We ran GGA-PBEsol on KNaNb2O6 (sodium potassium niobate) [Pm, No. 6] and found that its volume is 12.6 Å³/atom.
When LuAuTe2 [R-3m, No. 166] is calculated with GGA-PBEsol, the formation energy is -0.65 eV/atom.
We ran GGA-PBEsol on delta-Ni2Al3 and found that its lowest optical phonon at the zone centre (negative if imaginary) is 203.2 cm⁻¹.
When Cu2SnTe3 [Imm2, No. 44] is calculated with r²SCAN+SOC, the formation energy is -0.17 eV/atom. When Cu2SnTe3 (phase not stated) is measured, the formation enthalpy is -118.7 kJ/mol, or -0.205 eV/atom (298 K, EMF).
We ran GGA-PBEsol on Y3Ag2Al [P-3m1, No. 164] and found that its phonon-limited resistivity at 300 K is 54.1 μΩ cm.
We ran rSCAN on Sc6Al2O [Fm-3m, No. 225] and found that its density of states within about 0.2 eV of the Fermi level is 1.008 states/eV per atom.
We ran PET-OMat-S (machine-learned potential) on SrCdSi [P63/mmc] and found that its lowest optical phonon at the zone centre (negative if imaginary) is 26.70 cm⁻¹.
When BaSrBiAsO6 [R3, No. 146] is calculated with GGA-PBEsol, the static dielectric constant is 42.1.
When CrIr3 [Pm-3m, No. 221] is calculated with vdW-DF, the density of states within about 0.2 eV of the Fermi level is 0.782 states/eV per atom, the mean Fermi velocity is 5.405 10⁵ m/s, the spin polarisation near the Fermi level is 39.94 % and the largest spin moment on one atom is 1.932 μB.
When Hf2Rh2AsP [P-4m2, No. 115] is calculated with GGA-PBEsol (remark: without LO-TO splitting), the highest zone-center phonon frequency is 272 cm-1.
When Zr2AlN [R-3m] is calculated with LDA, the density of states within about 0.2 eV of the Fermi level is 0.367 states/eV per atom and the mean Fermi velocity is 4.497 10⁵ m/s.
We ran r²SCAN on ZrS2 (zirconium disulphide) [C2/m, No. 12] and found that its lattice constant a is 18.90 Å, its lattice constant b is 3.714 Å, its lattice constant c is 5.951 Å, its density is 3.706 g/cm³, its mean distance to the nearest neighbour is 2.540 Å and its β of the conventional cell is 90.73 °. In the lab, ZrS2 (phase not stated) shows a density of 3.87 g/cm³ (hexagonal).
We ran GAM on TiCuAl2 [I-4m2] (remark: without LO-TO splitting) and found that its highest zone-center phonon frequency is 378 cm-1.
We ran GGA-PBEsol on Ti2HfZn [I4/mmm, No. 139] (on the lattice of Ti2NbZn) and found that its resistivity from phonons at 300 K (in the basal plane) is 37.66 μΩ cm, its resistivity from phonons at 300 K (along c) is 41.85 μΩ cm, its electron-phonon coupling constant λ is 0.257 and its electrons' mean free path at 300 K is 5.995 nm.
When AlB2 (aluminium diboride) [P6/mmm, No. 191] (-0.5% uniaxial strain along [0001]) is calculated with LDA, the lowest optical phonon at the zone centre (negative if imaginary) is 309.2 cm⁻¹.
When KNi2Se2 [I4/mmm, No. 139] (at 4 GPa) is calculated with HSE (remark: doubtful: it relaxed to a cell whose proportions differ from the given one's by over 8%), the calculated band gap is 0.00 eV. In experiments on KNi2Se2 (I4/mmm) at ambient pressure, the band gap is 0 eV (a metal, no gap).
We ran HSE on Tl2PBi [I-42d, No. 122] and found that its formation energy is 0.19 eV/atom.
When B5PAsSb3 [R3m] is calculated with r²SCAN+rVV10, the hole mass (harmonic mean over directions) is 0.218 m_e.
We ran GGA-PBEsol on ScZn2Al [P4/mmm, No. 123] and found that its resistivity times mean free path, ρλ (mean over directions) is 8.660 10⁻¹⁶ Ω m², its resistivity times mean free path, ρλ (in the basal plane) is 9.494 10⁻¹⁶ Ω m², its resistivity times mean free path, ρλ (along c) is 7.366 10⁻¹⁶ Ω m², its Poisson's ratio (Hill average) is 0.247, its longitudinal speed of sound in a polycrystal is 5.546 km/s and its transverse speed of sound in a polycrystal is 3.213 km/s.
When Sr2CaO3 [P-3m1, No. 164] (-1% biaxial strain in the (0001) plane) is calculated with GGA-PBEsol (remark: without LO-TO splitting), the highest zone-center phonon frequency is 476 cm-1.
We ran HSE on V4CN [P-3m1, No. 164] (remark: without LO-TO splitting) and found that its highest zone-center phonon frequency is 709 cm-1.
When KCoO2 [P4/nmm] (+1% biaxial strain in the (001) plane) is calculated with r²SCAN (remark: not the ground state), the lowest optical phonon at the zone centre (negative if imaginary) is 100.1 cm⁻¹.
When K2TaNbO6 [Imm2, No. 44] is calculated with r²SCAN (remark: without LO-TO splitting), the highest zone-center phonon frequency is 915 cm-1.
When Cu2GaAlTe2Se2 [C2, No. 5] is calculated with r²SCAN, the volume is 24.5 Å³/atom.